DFT results

We ran HSE06 on TiTaSi (P4/nmm, #129) and found that its calculated bandgap is 0.00 eV.
We ran LDA on SrSnS3 (R-3c, #167) and found that its calculated bandgap is 0.42 eV.
Measurements on unstrained AgInSe2 (chalcopyrite, I-42d) find a band gap of 1.24 eV (direct). We ran HSEsol on AgInSe2 (R-3m, #166) (+0.75% uniaxial strain parallel to [1-100]) (remark: doubtful) and found that its calculated bandgap is 0.29 eV.
Experiment gives ZnSiP2 (I-42d) a band gap of 2.1 eV (chalcopyrite, earlier experiments on single crystals). When chalcopyrite-type ZnSiP2 is calculated with r²SCAN, the calculated bandgap is 1.56 eV.
We ran B3LYP on AgCuIn2Te4 (I-42m, #121) and found that its calculated bandgap is 0.79 eV.
When NbW (Pm-3m, #221) is calculated with r²SCAN, the calculated bandgap is 0.00 eV.
We ran HSEsol on KLa2NbO6 (C2/m, #12) (biaxial ε_∥ = +2%, (001) plane) and found that its calculated bandgap is 5.22 eV.
We ran r²SCAN on Na3BiSb2Te6 (C2/m, #12) and found that its calculated bandgap is 1.05 eV.
We ran HISS+SOC on Sc4Nb4SnGe3 (I4mm) and found that its calculated bandgap is 0.00 eV.
When CdZn5STe2Se3 (Cm, #8) is calculated with DSH, the calculated bandgap is 2.35 eV.
We ran LDA on RhIr2 (I4/mmm, #139) and found that its calculated bandgap is 0.00 eV.
We ran PBEsol+D3(BJ) on Ga4AlBN6 (R3, #146) (-1% uniaxial strain parallel to [0001]) and found that its calculated bandgap is 2.80 eV.
We ran RS-DDH on Mg3ZnSi2O8 (Cm, #8) (+1% uniaxial strain parallel to [001]) and found that its calculated bandgap is 6.86 eV.
When ZrS3 (P21/m) is measured, the optical gap is 2.17 eV (monoclinic, single crystal, optical transmission). When ZrS3 (P21/m, #11) is calculated with r²SCAN+D3(BJ), the calculated bandgap is 1.45 eV.
We ran rVV10 on PF3 (Ama2) (at 2 GPa) and found that its calculated bandgap is 5.53 eV.
When CaLa2ZrO6 (R3) is calculated with HSE06, the calculated bandgap is 6.02 eV.
In experiments on CuGeO3 (Pmma), the optical gap is 3.5 eV (roughly, at an unstated temperature, from the absorption edge). We ran HISS on orthorhombic CuGeO3 (remark: not the ground state) and found that its calculated bandgap is 4.37 eV.
When BeCd4S5 (I-4) (at 2 GPa) is calculated with WC, the calculated bandgap is 1.55 eV.
When SnGeSeTe (P21/m, #11) (-1% uniaxial strain parallel to [010]) is calculated with optB88-vdW, the calculated bandgap is 0.47 eV.
We ran HSE06 on BeNbOsGa (F-43m, #216) and found that its calculated bandgap is 0.76 eV.
As measured, BaSi2 (orthorhombic, BaSi2 type, Pnma) at ambient pressure has a band gap of 1.3 eV (300 K, indirect; one of two listed values). When EuGe2-type BaSi2 (4 GPa) is calculated with HSE06, the calculated bandgap is 0.00 eV.
We ran vdW-DF-C09 on Mg2YAg (F-43m) and found that its calculated bandgap is 0.00 eV.
We ran LDA on W4SeTe7 (Cm) (+1.6% uniaxial strain along [001], other dimensions held) and found that its calculated bandgap is 0.72 eV.
Experimentally, SiC (15R, R3m) at ambient pressure has a band gap of 3.0 eV (indirect). When 15R-SiC (R3m) (at 10 GPa) is calculated with GFN1-xTB (tight binding), the calculated bandgap is 2.29 eV.
When Cs2Cd2SPo2 (C2/m, #12) (+3% [001] uniaxial strain, lateral dimensions fixed) is calculated with HSE06, the calculated bandgap is 1.68 eV.
When ZnCu2SiS4 (Pmn21) is measured, the band gap is 3.04 eV (orthorhombic, wurtzite-derived). We ran optB86b-vdW+U on ZnCu2SiS4 (Pmn21) and found that its calculated bandgap is 1.86 eV.
When SrAgIn (Imm2, #44) (biaxial ε_∥ = -0.75%, (001) plane) is calculated with HSE06, the calculated bandgap is 0.00 eV.
When Nb3W3AlSn (R3, #146) is calculated with HSE06, the calculated bandgap is 0.00 eV.
In experiments on LaLuO3 (perovskite, Pnma), the optical gap is 5.6 eV. When LaLuO3 (R-3, #148) is calculated with HSE06, the calculated bandgap is 5.40 eV.
Experimentally, unstrained MgTi2O5 (pseudobrookite, Cmcm) has a band gap of 3.4 eV. We ran HSE06 on MgTi2O5 (Cmcm, #63) (cell parameters taken from MgHf2O5) and found that its calculated bandgap is 4.03 eV.
Experiment gives Ge2Sc (Cmcm) a band gap of 0 eV (a metal, no gap). We ran rev-vdW-DF2 on Ge2Sc (Fmmm, #69) and found that its calculated bandgap is 0.00 eV.
We ran r²SCAN on Mg2SrS3 (P-3m1, #164) and found that its calculated bandgap is 2.97 eV.